Measurements on InN (P63mc) find a Knoop hardness of 1140 kgf/mm² (wurtzite) and a Debye temperature of 660 K (298 K). Measurements on InN (P63mc) find a C44 of 55 GPa (film, grazing-incidence inelastic x-ray scattering). At the r²SCAN+D3(BJ) level, wurtzite InN shows a second-order elastic constant C$_{44}$ of 50.80 GPa, a Hill-averaged Poisson ratio of 0.325, an empirically estimated Vickers hardness of 8.541 GPa, a v$_{L}$ (polycrystal) of 5.621 km s⁻¹, an aggregate shear-wave velocity V$_{S}$ of 2.863 km s⁻¹ and a Debye temperature from elastic constants of 383.1 K.
At the PET-OMAD-S+D3(BJ) (machine-learned potential) level, C3 Si2 Sn1 (P3m1, #156) shows a second-order elastic constant C$_{44}$ of 107.6 GPa.
According to Stillinger-Weber (force field), ordered ZnSe$_{0.5}$Te$_{0.5}$ (P3m1, #156) has a second-order elastic constant C$_{44}$ of 28.31 GPa, a Hill-averaged Poisson ratio of 0.316, a v$_{L}$ (polycrystal) of 4.723 km s⁻¹, an aggregate shear-wave velocity V$_{S}$ of 2.448 km s⁻¹ and a Debye temperature from elastic constants of 276.7 K.
According to optB88-vdW, Ga1 In1 P1 Sb1 (R3m, #160) has a second-order elastic constant C$_{44}$ of 24.66 GPa, a Hill-averaged Poisson ratio of 0.265, an empirically estimated Vickers hardness of 4.317 GPa, a v$_{L}$ (polycrystal) of 4.265 km s⁻¹, an aggregate shear-wave velocity V$_{S}$ of 2.414 km s⁻¹ and a Debye temperature from elastic constants of 261.5 K.
According to MACE-MPA-0 (machine-learned potential), Ag3 Au3 Sn2 (P$\bar{6}$m2, #187) has a second-order elastic constant C$_{44}$ of 14.68 GPa.
According to SevenNet-l3i5 (machine-learned potential), Ti3V3Al2C4 (P3m1) has a second-order elastic constant C$_{44}$ of 71.41 GPa, a Hill-averaged Poisson ratio of 0.284, a v$_{L}$ (polycrystal) of 7.554 km s⁻¹, an aggregate shear-wave velocity V$_{S}$ of 4.150 km s⁻¹ and a Debye temperature from elastic constants of 603.4 K.
At the SevenNet-0 (machine-learned potential) level, Hf2GeO6 (P-3m1) shows a second-order elastic constant C$_{44}$ of 168.6 GPa, a Hill-averaged Poisson ratio of 0.314, a v$_{L}$ (polycrystal) of 5.927 km s⁻¹, an aggregate shear-wave velocity V$_{S}$ of 3.088 km s⁻¹ and a Debye temperature from elastic constants of 471.2 K.
According to MACE-MPA-0 (machine-learned potential), Li2 N2 Zr1 (P$\bar{3}$m1, #164) has a second-order elastic constant C$_{44}$ of 99.59 GPa, a Hill-averaged Poisson ratio of 0.198, a v$_{L}$ (polycrystal) of 8.262 km s⁻¹, an aggregate shear-wave velocity V$_{S}$ of 5.068 km s⁻¹ and a Debye temperature from elastic constants of 763.4 K.